Q: What does MACE-MPA-0 (machine-learned potential) give for RbAgCuBr4 (I-4m2)?
A: The volume per atom is 35.8 Å³ per atom.

Q: What does SevenNet-0 (machine-learned potential) give for SrPd2Ge2 (I4/mmm)?
A: The volume per atom is 20.5 Å³ per atom.

Q: What does LDA give for ZnTiWO6 (Cm)?
A: The cell length a is 9.495 angstrom, the lattice constant b is 3.697 angstrom, the length of lattice vector c is 6.363 angstrom, the calculated density is 6.404 g cm⁻³, the mean nearest-neighbor separation is 1.822 angstrom and the angle between the a and c axes of the conventional cell is 114.2 °.

Q: What does PBEsol give for ordered K0.5NaLi0.5O (I4mm) (remark: without LO-TO splitting)?
A: The highest phonon wavenumber at q = 0 (without LO–TO splitting) is 854 cm⁻¹.

Q: What does MACE-MPA-0 (machine-learned potential) give for GeNbCSn (Pmm2) (remark: doubtful: it relaxed to a cell whose proportions differ from the given one's by over 8%)?
A: The lowest ω_opt(Γ) (< 0 if imaginary) is 43.62 cm⁻¹.

Q: What does PBE give for ordered Sc0.5Al0.5N (P3m1) (remark: without LO-TO splitting)?
A: The highest phonon wavenumber at q = 0 (without LO–TO splitting) is 771 cm⁻¹.

Q: What does PBE give for Ta6Co6Ni (R-3m)?
A: The cell length a is 4.878 angstrom and the length of lattice vector c is 26.00 angstrom.

Task: estimate the LDA result for a 2D form of boron arsenide (BAs).
Answer: lowest ω_opt(Γ) (< 0 if imaginary) 209.0 cm⁻¹

Task: estimate the Stillinger-Weber (force field) result for ordered Cd0.8Hg0.2S0.4Te0.6 (Cm) ((100)-plane biaxial strain: -1%).
Answer: volume per atom 29.6 Å³ per atom

Q: What does r2SCAN+D3(BJ) give for HfTiSe2Te2 (P3m1)?
A: The cell length a is 3.759 angstrom, the length of lattice vector c is 12.86 angstrom, the calculated density is 6.747 g cm⁻³, the mean nearest-neighbor separation is 2.676 angstrom, the distance from selenium to the closest atom in its first coordination shell is 2.555 angstrom and the largest Se–ligand distance in the first coordination shell is 2.640 angstrom.

Task: estimate the PET-OMAD-S (machine-learned potential) result for cubic perovskite CaMoO3 (Pm-3m).
Answer: volume per atom 12.0 Å³ per atom
When CaMoO3 (Pnma) is measured, the volume is 11.84 Å³/atom (diffraction).

Task: estimate the PBEsol result for zinc phosphide (Zn3P2) (Pn-3m).
Answer: heat of formation 0.00 eV/atom
When Zn3P2 (P42/nmc) is measured, the formation enthalpy is -159.1 kJ/mol (298 K).

Q: What does PBEsol give for Ru2PtNiSi4 (Pm)?
A: The volume per atom is 13.3 Å³ per atom.

Q: What does PBE give for AuCuO (Cmme)?
A: The heat of formation is -0.18 eV/atom.

Q: What does PET-OMat-S (machine-learned potential) give for TiWMoC2 (R3m)?
A: The volume per atom is 11.8 Å³ per atom.

Task: estimate the SevenNet-0 (machine-learned potential) result for CsCl-type MgPd (Pm-3m).
Answer: G_VRH 19.96 GPa, VRH Young's modulus 55.88 GPa, elastic modulus C11 102.4 GPa, elastic modulus C12 88.11 GPa and elastic modulus C44 38.52 GPa

Task: estimate the PBE result for Fe8Co5Ni3 (P2/m) ((001)-plane biaxial strain: -0.8%).
Answer: average DOS within approximately ±0.4 eV of the Fermi level 0.976 states/eV per atom, spin polarization P close to the Fermi level -67.11 %, maximum site-projected spin moment 2.738 Bohr magnetons, E_strain 1.309 meV per atom and avg. in-plane stress (+ = tension) -1.887 GPa

Task: estimate the PET-OMat-S (machine-learned potential) result for GeSn2N4 (Pm) (remark: without LO-TO splitting).
Answer: highest phonon wavenumber at q = 0 (without LO–TO splitting) 798 cm⁻¹

Task: estimate the PBEsol result for NbOTe (Pmn21).
Answer: calculated density 7.429 g cm⁻³, mean nearest-neighbor separation 2.288 angstrom, cell length a 3.533 angstrom, lattice constant b 5.361 angstrom, length of lattice vector c 5.582 angstrom and average nearest-neighbor distance at the 3-coordinate Nb site 2.042 angstrom

Q: What does optB88-vdW give for MoSSe (P-6m2) (remark: doubtful: it includes the strain energy of another functional's geometry)?
A: The heat of formation is -0.83 eV/atom.

Task: estimate the PBE result for ZrNbN2 (P4/mmm).
Answer: volume per atom 11.5 Å³ per atom

Task: estimate the revTPSS result for a 2D form of yttrium chloride (YCl3).
Answer: ionization potential 8.47 eV

Q: What does PBE give for Pb2ZrSnO6 (I4mm) ((001)-plane biaxial strain: +1%)?
A: The E_strain is 1.855 meV per atom and the avg. in-plane stress (+ = tension) is 2.271 GPa.

Task: estimate the PBEsol result for Y2ScInN4 (R3m) (+2.4% biaxial strain in the (11-20) plane, other dimensions held).
Answer: mean nearest-neighbor separation 2.361 angstrom, distance from nitrogen to the closest atom in its first coordination shell 2.291 angstrom and largest N–ligand distance in the first coordination shell 2.471 angstrom